Q: What does LDA give for TiTaN2 [P4/mmm] (remark: doubtful)?
A: The density of states within about 0.2 eV of the Fermi energy is 0.405 states/eV per atom.

Q: What does GGA-PBE give for Ga4Fe2WNbGe4 [I-42m] (remark: not the ground state)?
A: The magnetic moment is 0.31 Bohr magnetons per atom.

Task: estimate the r²SCAN result for TiCaLiH6 [F-43m].
Answer: magnetic moment 0.11 Bohr magnetons per atom

Q: What does GGA-PBE give for baddeleyite-type hafnium(IV) oxide (+1.8% shear deformation between [001] and [010])?
A: The harmonic mean of the directional hole effective masses is 2.442 m₀, the strain energy per atom is 1.075 meV per atom and the shearing stress (τ) is 1.637 GPa.

In experiments on SrCoO3 (Pm-3m), the saturation moment per atom is 0.5 μB (cubic perovskite).
Task: estimate the GGA-PBEsol result for perovskite strontium cobaltate.
Answer: magnetic moment 0.51 Bohr magnetons per atom

In the lab, unstrained Sb2Te3 (rhombohedral, R-3m) shows a highest zone-centre phonon of 165 cm⁻¹ (Raman spectroscopy).
Q: What does PET-MAD-S 1.6+D3(BJ) (machine-learned potential) give for diantimony tritelluride [R-3m] (+1.5% biaxial strain parallel to (0001)) (remark: without LO-TO splitting)?
A: The highest phonon wavenumber at q = 0 (without LO–TO splitting) is 174 cm-1.

Experiment gives Mg0.5Zn0.5O (alloy, P63mc) a band gap of 4.5 eV (film).
Task: estimate the HSE06@PBE result for ordered Mg0.5Zn0.5O [P4/mmm] (-1.5% biaxial strain parallel to (100)).
Answer: theoretical minimum direct energy gap 4.304 eV

Task: estimate the GFN1-xTB (tight binding) result for ordered Hf0.25Ti0.75O2 [Cmmm] (-1.5% biaxial strain parallel to (100)).
Answer: harmonic mean of the directional hole effective masses 0.808 m₀, strain energy per atom 4.629 meV per atom and mean in-plane normal stress in the tension-positive convention -5.306 GPa